Calculated properties

Q: What does DFT (PBEsol) give for ordered Cd₀.₅Zn₀.₅S [No. 156]?
A: The calculated largest Eg near the Fermi energy is 1.251 eV and the calculated energy gap between occupied and unoccupied states is 1.251 eV.

Task: estimate the DFT (PBE) result for ordered PbS₀.₅Se₀.₅ [No. 166].
Answer: calculated largest Eg near the Fermi energy 0.396 eV and calculated energy gap between occupied and unoccupied states 0.396 eV
Experimentally, PbS0.5Se0.5 (alloy, Fm-3m) has a band gap of 0.33 eV (300 K).

Q: What does DFT (LDA) give for MoSeS [P-3m1]?
A: The calculated largest Eg near the Fermi energy is 0.559 eV and the calculated energy gap between occupied and unoccupied states is 0.559 eV.
Experimentally, MoSeS (P3m1) has an optical gap of 1.68 eV (film, 1 layer, photoluminescence).

Task: estimate the r2SCANh result for CaCN2 [R-3m].
Answer: calculated largest Eg near the Fermi energy 4.619 eV and calculated energy gap between occupied and unoccupied states 4.619 eV

Task: estimate the DFT (PBE) result for SrZnPF [No. 129].
Answer: calculated largest Eg near the Fermi energy 0.879 eV and calculated energy gap between occupied and unoccupied states 0.879 eV

Task: estimate the hybrid DFT (HSE06) result for the neutral Se_S defect (site 2 of 3) in BeZn₃S₃Se [No. 156] (32-atom supercell).
Answer: calculated largest Eg near the Fermi energy 3.239 eV and calculated energy gap between occupied and unoccupied states 3.239 eV

Task: estimate the HSE06@PBE result for the neutral Al_Ga defect (site 2 of 2) in gallium aluminum arsenide (Ga₂AlAs₃) [No. 156] (24-atom supercell).
Answer: calculated largest Eg near the Fermi energy 1.397 eV and calculated energy gap between occupied and unoccupied states 1.397 eV

Q: What does PBEsol+D3(BJ) give for Sn₂GeSiO₈ [No. 65]?
A: The calculated largest Eg near the Fermi energy is 1.051 eV and the calculated energy gap between occupied and unoccupied states is 1.051 eV.

Q: What does DFT (PBEsol) give for In substituting for Cd (site 2 of 4) in Cd4SeTe3 [Pm] (1 in 16) (remark: doubtful)?
A: The calculated largest Eg near the Fermi energy is 0.207 eV.

Q: What does hybrid DFT (HSE06) give for stannite Cu2CdGeSe4 [I-42m] (remark: doubtful)?
A: The calculated largest Eg near the Fermi energy is 0.858 eV.
In the lab, it shows a band gap of 1.2 eV (tetragonal stannite, single crystal, 300 K, optical absorption).

Task: estimate the PBE0@PBE result for a neutral Cd-on-Mg antisite (site 1 of 3) in Mg3CdZn2O6 [P3m1] (36-atom cell).
Answer: calculated largest Eg near the Fermi energy 2.728 eV and calculated energy gap between occupied and unoccupied states 2.728 eV

Task: estimate the HSE03 result for a substitutional vanadium impurity at the W site in ordered W₀.₅Mo₀.₅O₃ [No. 103] (1 out of 4).
Answer: calculated largest Eg near the Fermi energy 0.278 eV, calculated energy gap between occupied and unoccupied states 0.278 eV and largest local spin magnetic moment μ_spin 0.233 Bohr magnetons